{"compound": "tetragonal TiSnMg₂O₆", "space_group": "P4mm", "method": "r2SCAN meta-GGA", "orientationally averaged effective hole mass (harmonic average) [m_e]": 4.292}
{"compound": "hexagonal Sn₃AuZr₅", "space_group": "P6₃/mcm", "method": "r2SCAN meta-GGA", "crystal density [g/cc]": 8.524, "⟨dNN⟩ [Å]": 2.912, "a [Å]": 8.746, "lattice parameter c [Å]": 5.935, "average distance from the Au site to its 8 nearest neighbors [Å]": 2.870}
{"compound": "Ni2CuSn", "space_group": "F-43m", "system": "at 3 GPa", "expt.": "Ni2CuSn (Fm-3m) at ambient pressure: volume = 13.05 Å³/atom (diffraction)", "method": "DFT (PBEsol)", "volume per atom [Å³/atom]": 13}
{"compound": "rooseveltite (BiAsO₄)", "expt.": "b = 7.159 Å (on the paper's own axes), density = 7.21 g/cm³ (rooseveltite, monazite type, from X-ray cell)", "method": "DFT (PBEsol)", "a [Å]": 6.754, "cell length b [Å]": 7.178, "lattice parameter c [Å]": 8.302, "crystal density [g/cc]": 7.157, "⟨dNN⟩ [Å]": 1.820, "interaxial angle β in the conventional cell [°]": 126.6}
{"compound": "orthorhombic TaTiSiGe", "space_group": "Pmmm", "system": "biaxially strained by -2% in the (010) plane", "method": "revTPSS", "mean density of states in a window of roughly ±0.2 eV centred on EF [states/eV per atom]": 0.442}
{"compound": "rhombohedral InPO₃", "space_group": "R3m", "method": "rev-vdW-DF2", "orientationally averaged effective hole mass (harmonic average) [m_e]": 0.821, "Hill-averaged shear modulus GH [GPa]": 29.01, "modulus of elasticity (Hill average) [GPa]": 78.30, "elastic constant C11 [GPa]": 146.0, "elastic constant C12 [GPa]": 41.87}
{"compound": "PtSe₂", "system": "2D sheet", "method": "DFT-LDA", "calculated Eg^dir [eV]": 1.565}
{"compound": "CaNdV2O5", "space_group": "P4/mmm", "system": "on the lattice of BaNdV2O5", "method": "DFT (PBEsol)", "⟨dNN⟩ [Å]": 2.083, "average distance from the Ca site to its 12 nearest neighbors [Å]": 2.765}
{"compound": "orthorhombic ordered In₀.₂₅Al₀.₇₅Sb", "space_group": "Pmm2", "system": "biaxially strained by -0.75% in the (100) plane", "method": "DFT (PBE)", "remark": "without LO-TO splitting", "highest optical phonon frequency at Γ [cm^-1]": 319}
{"compound": "hydrophilite (CaCl₂)", "system": "biaxially strained by +1.2% in the (010) plane", "method": "DFT (PBE)", "remark": "doubtful: the cell may not be fully relaxed", "E_strain [meV per atom]": 0.668, "average in-plane stress (tensile positive) [GPa]": 0.384}
{"compound": "tetragonal RuSrO₃", "space_group": "I4/mcm", "system": "biaxially strained by -2.4% in the (001) plane", "expt.": "unstrained RuSrO3 (perovskite, Pnma): ordered moment = 1.4 μB (for Ru, neutron diffraction)", "method": "DFT (PBE)", "maximum local spin moment [Bohr magnetons]": 1.270, "average in-plane stress (tensile positive) [GPa]": -6.974}
{"compound": "TiNiSi4", "space_group": "R-3m", "method": "DFT (PBE)", "remark": "doubtful: it includes the strain energy of another functional's geometry", "formation energy [eV per atom]": -0.3}
{"compound": "tetragonal NbGaPb₂O₆", "space_group": "P4/mmm", "method": "MACE-MPA-0 (machine-learned potential)", "remark": "without LO-TO splitting", "highest optical phonon frequency at Γ [cm^-1]": 673}
{"compound": "tetragonal InP", "space_group": "I4/mcm", "expt.": "InP (F-43m): formation enthalpy = -88.7 kJ/mol (298 K)", "method": "WC", "formation energy [eV per atom]": 0.2}
{"compound": "rhombohedral Zn₁₇Lu₂", "space_group": "R3̄m", "system": "biaxially strained by +2.4% in the (0001) plane", "method": "r2SCAN meta-GGA", "calculated bandgap [eV]": 0.0}
{"compound": "tetragonal ZnCoMg₂O₄", "space_group": "P4mm", "method": "MACE-MPA-0 (machine-learned potential)", "remark": "not the ground state", "elastic constant C44 [GPa]": 89.96}
{"compound": "tetragonal ZnCd₂Se₃", "space_group": "I4̄m2", "system": "biaxially strained by +3% in the (001) plane", "method": "DFT (PBE)", "volume per atom [Å³/atom]": 28}
{"compound": "Bi₂STe₂", "system": "2D sheet", "method": "PBE0@PBE", "remark": "doubtful", "ionization energy [eV]": 6.8}
{"compound": "orthorhombic SnAgCa₂", "space_group": "Amm2", "system": "under uniaxial strain of -0.8% in the [001] direction", "method": "DFT (PBEsol)", "mean density of states in a window of roughly ±0.2 eV centred on EF [states/eV per atom]": 0.505, "tension-positive uniaxial stress [GPa]": -0.460}
{"compound": "Ge9Si", "space_group": "I-4m2", "method": "DFT (PBE)", "volume per atom [Å³/atom]": 24}
{"compound": "rhombohedral Mn₂Te₃", "space_group": "R3̄c", "system": "biaxially strained by -1.6% in the (0001) plane", "method": "r2SCAN meta-GGA", "mean density of states in a window of roughly ±0.2 eV centred on EF [states/eV per atom]": 0.574, "maximum local spin moment [Bohr magnetons]": 3.434}
{"compound": "MoSeTe", "space_group": "P-6m2", "system": "+1% biaxial strain in the (0001) plane", "method": "PBE+D3(BJ)", "a [Å]": 3.412, "lattice parameter c [Å]": 13.12, "crystal density [g/cc]": 7.596, "⟨dNN⟩ [Å]": 2.627, "shortest Se–neighbor distance in the first coordination shell [Å]": 2.556, "longest Se–X distance (X = first-shell neighbor) [Å]": 2.556}
{"compound": "Al4Sb3As", "space_group": "P-43m", "method": "DFT-LDA", "orientationally averaged effective hole mass (harmonic average) [m_e]": 0.189}
{"compound": "hexagonal SbTaS₄", "space_group": "P6̄m2", "method": "r2SCAN+rVV10", "remark": "doubtful: it includes the strain energy of another functional's geometry", "formation energy [eV per atom]": -0.6}
{"compound": "rhombohedral Ge₂BiSb₃Se₈", "space_group": "R3m", "method": "DFT-LDA", "volume per atom [Å³/atom]": 25}
{"compound": "tetragonal TiHfPb₂O₆", "space_group": "P4/mmm", "method": "revPBE", "calculated bandgap [eV]": 1.7}
{"compound": "γ-Co₂SiO₄", "system": "under uniaxial strain of -1% in the [001] direction", "method": "MACE-MPA-0 (machine-learned potential)", "E_strain [meV per atom]": 0.515, "tension-positive uniaxial stress [GPa]": -1.663}
{"compound": "MnCoPt3Ni3", "space_group": "P-4m2", "system": "-1.5% biaxial strain in the (001) plane", "method": "WC", "magnetic moment per atom [μ_B/atom]": 0.0}
{"compound": "cubic GaN", "space_group": "Fm3̄m", "system": "same cell size and shape as ScN", "method": "DFT (PBEsol)", "mean density of states in a window of roughly ±0.2 eV centred on EF [states/eV per atom]": 0.233, "⟨vF⟩ [10⁵ m/s]": 3.004}
{"compound": "trigonal Na₂TeO", "space_group": "P31m", "method": "rSCAN", "remark": "doubtful: it includes the strain energy of another functional's geometry", "formation energy [eV per atom]": -1.0}
{"compound": "PtPdSe₂S₂", "system": "2D sheet, uniaxially strained by +2.25% along a shortest lattice vector", "method": "DFT (PBE)", "calculated bandgap [eV]": 1.0}
{"compound": "wurtzite CdS", "space_group": "P6₃mc", "expt.": "volume = 25.12 Å³/atom (diffraction)", "method": "DFT (PBEsol)", "volume per atom [Å³/atom]": 25}